Calculated properties

Measurements on Bi4Si3O12 (I-43d) find a static permittivity of 13.7 (single crystal, dielectric measurement versus frequency). eulytine (Bi4Si3O12) was studied in HSE06+D3, where its static dielectric constant ε0 equals 15.2.